Task: estimate the r²SCAN+rVV10 result for Li4TiS4 [I-42m, no. 121].
Answer: volume 20.1 Å³/atom

Q: What does r2SCAN give for UWO6 [P4]?
A: The volume is 15.6 Å³/atom.

Q: What does r2SCAN give for Pt2In3 [P-3m1, no. 164]?
A: The volume is 20.1 Å³/atom.

Task: estimate the PBE result for L12 TiNi3.
Answer: volume 11.8 Å³/atom
Measurements on TiNi3 (P63/mmc) find a volume of 11.67 Å³/atom (diffraction).